Crystal, Symmetry, Functional, Calculated energy gap [eV], measured
InO(NO₃), "Aem2, No. 39", HSE06, 3.4, -
Cu2ZnGeSe2S2, Pmn21, HSE06, 1.4, "Cu2ZnGeSe2S2 (alloy, I-4): band gap = 1.69 eV (film, external quantum efficiency edge)"
Na₂ZnSe₂, "Ibam, No. 72", HSE06, 2.8, "band gap = 2.9 eV (powder, diffuse reflectance)"
W₂Mo₇Se₄S₆₂, "C2, No. 5", HSE06+D3, 2.4, -